PBE0 run on Al2PAs (P-4m2), +1.5% shear, axes [100] and [001] finished: calculated band gap = 2.71 eV
LAK run on In2TeO (R-3m) finished: density of states within about 0.2 eV of the Fermi energy = 0.279 states/eV per atom, average Fermi velocity = 5.167 10⁵ m/s
GGA-PBEsol run on GaAs (F-43m), fixed GaP cell finished: mean electronic dielectric constant ε_∞ = 11.98, isotropically averaged refractive index n(λ → ∞) = 3.462, optical anisotropy Δn (n_e − n_o) = 0.000; vs expt.: unstrained GaAs (F-43m): refractive index = 3.42 (single crystal); unstrained GaAs (cubic, F-43m): electronic permittivity = 10.9
LDA run on Hf6CN5 (C2/m), ε_[100] = +1.6%, uniaxial finished: density of states within about 0.4 eV of the Fermi energy = 0.259 states/eV per atom
r²SCAN+rVV10 run on InCrO3 (Pna21) finished: highest spin magnetic moment among all atomic sites = 2.880 μ_B; vs expt.: InCrO3 (Pnma): ordered moment = 2.5 μB (for Cr, 1.5 K, neutron powder diffraction)
r²SCAN run on GaTlZnO4 (R3m) finished: ΔH_f = -1.48 eV/atom
PET-OMAD-S (machine-learned potential) run on Pt4YLaSi4 (Cmmm), ε_[100] = +1%, uniaxial finished: mean atomic volume = 17.9 Å3/atom
PET-MAD-S 1.6 (machine-learned potential) run on CdMgGeSiO6 (R3), under biaxial strain of -3% in the (0001) plane finished: mean atomic volume = 9.6 Å3/atom